Computed values

formula; symmetry; system; method; remark; result; experimental value
antifluorite Li2S; Fm-3m; -; HSE06@PBE; -; calculated band-gap energy 4.31 eV; -
ordered Sn0.375Si0.625; Cm; -; DFT (LDA); -; DOS near E_F (about ±0.4 eV) 0.115 states/eV per atom; -
BaPbHfZrO6; Pmmm; under uniaxial strain of +1% in the [010] direction; DFT (r2SCAN); -; calculated band-gap energy 3.93 eV; -
MgSn5O6; Cm; -; r2SCAN+D3(BJ); -; "unit-cell edge length a 10.81 angstrom; lattice parameter b 5.372 angstrom; unit cell dimension c 7.171 angstrom; mass density 5.819 g/cm3; average nearest-neighbor distance 2.110 angstrom; angle between the a and c axes of the conventional cell 101.9 °"; -
L12 Pd3Fe; Pm-3m; -; rSCAN; -; net magnetic moment μ 1.11 μ_B/atom; saturation moment per atom 1 μB (Cu3Au type, approximate value)
TaNbO4; Cmmm; -; SevenNet-l3i5 (machine-learned potential); -; "Hill-averaged shear modulus G_H 69.47 GPa; polycrystalline Young's modulus (Hill) 188.7 GPa; ν_H 0.358; polycrystalline P-wave velocity 6.396 km/s; v_t (polycrystal) 3.009 km/s; Debye characteristic temperature from elastic data 438.1 K"; -
InB2N3; C2/m; -; rev-vdW-DF2; -; average volume per atom 10.3 Å³/atom; -
RuNi2Ga; Fm-3m; -; DFT-PBE; -; "DOS near E_F (about ±0.2 eV) 1.438 states/eV per atom; Fermi velocity averaged over the Fermi surface 1.624 10⁵ m/s; degree of spin polarisation around E_F -44.97 %; largest atomic spin magnetic moment 0.721 μ_B"; -
Ru2PtCoSi4; Pm; -; DFT-PBE; -; average Co-site bond length (6 nearest neighbors) 2.365 angstrom; -
Hf3S5Te; -; nanosheet, in-plane strain: +1.5%, biaxial; DFT-PBE; without LO-TO splitting; highest-frequency Γ mode without LO–TO splitting 304 cm^-1; -
Mo4IrPt2Ag; Pmm2; -; MACE-MPA-0 (machine-learned potential); -; average volume per atom 15.4 Å³/atom; -
Hf3TiN4; I4/mmm; +2.4% biaxial strain in the (001) plane; PET-MAD-S 1.6 (machine-learned potential); -; "strain energy per atom 21.66 meV/atom; average in-plane normal stress (+ tensile, − compressive) 12.13 GPa"; -
thortveitite-type In2Ge2O7; -; -; DFT-PBE; -; ΔH_f -1.62 eV atom⁻¹; -
MoSeTe; P-6m2; -; HSE06@PBE; -; calculated band-gap energy 1.07 eV; -
ordered Zr0.25Ti0.75N; R-3m; -0.8% equibiaxial strain in (0001); DFT-PBEsol; -; relative change in the (0001) interplanar spacing 0.617 %; -
B6N3AsP2; Cm; -; DFT-PBEsol; -; "unit-cell edge length a 15.20 angstrom; lattice parameter b 2.892 angstrom; unit cell dimension c 4.823 angstrom; mass density 3.819 g/cm3; average nearest-neighbor distance 1.681 angstrom; angle between the a and c axes of the conventional cell 90.14 °"; -
SnSi2O6; C222; external pressure of 2.5 GPa; DFT-PBE; -; average volume per atom 16.1 Å³/atom; -
InP; R-3m; -; rVV10; -; average volume per atom 26.9 Å³/atom; InP (F-43m): volume 25.03 Å³/atom (diffraction)
WVS2Se2; P-6m2; -; LDA (VWN); -; "DOS near E_F (about ±0.2 eV) 0.422 states/eV per atom; degree of spin polarisation around E_F -3.50 %; largest atomic spin magnetic moment 0.471 μ_B"; -
Fe2CoNi; P4/mmm; -2.25% strain along the [100] axis, no transverse cell relaxation; PET-OMat-S (machine-learned potential); -; "strain energy per atom 4.237 meV/atom; uniaxial stress (+ tensile, − compressive) -5.309 GPa"; -
bcc Fe; -; -; WC; -; "DOS near E_F (about ±0.2 eV) 0.947 states/eV per atom; Fermi velocity averaged over the Fermi surface 4.221 10⁵ m/s; degree of spin polarisation around E_F 43.33 %; largest atomic spin magnetic moment 2.115 μ_B"; ordered moment 2.18 μB (for Fe, spin moment, 3d plus 4s, neutron diffraction)
GeSb2Te4; -; sheet; hybrid DFT (HSE06); -; calculated band-gap energy 0.97 eV; -
CaSrHf2O6; Pmm2; on the lattice of CaSrTi2O6; DFT-PBE; -; electron effective mass m* 0.58 mₑ; -
ReTe2; -; nanosheet; CHGNet 0.3.0 (machine-learned potential); without LO-TO splitting; highest-frequency Γ mode without LO–TO splitting 185 cm^-1; -
Cs2Ge2Br3I3; Pmmm; external pressure of 1.5 GPa; HSE06@PBE; -; calculated direct band gap 0.835 eV; -
ordered Si0.5Sn0.5; P3m1; -; PET-OMat-S (machine-learned potential); -; average volume per atom 28.0 Å³/atom; -
Zn6Se5Te; P3m1; -; PET-OMat-S (machine-learned potential); -; average volume per atom 24.6 Å³/atom; -
AlYO3; P3m1; external pressure of 2 GPa; vdW-DF-cx; -; lowest zone-centre optic mode frequency (negative when imaginary) 152.5 cm^-1; -
Ag; -; under uniaxial strain of +1.5% in the [110] direction; DFT-PBE; -; "DOS near E_F (about ±0.2 eV) 0.264 states/eV per atom; Fermi velocity averaged over the Fermi surface 14.19 10⁵ m/s"; -
NbMoO5; Amm2; -2.25% equibiaxial strain in (001); DFT-PBE; doubtful; largest atomic spin magnetic moment 0.181 μ_B; -
ZnGe2SnTe5; P3m1; -; DFT-PBE; -; calculated band-gap energy 0.00 eV; -
Cu2PbZrS4; Pm; -; PET-OMat-S (machine-learned potential); -; compression modulus 60 GPa; -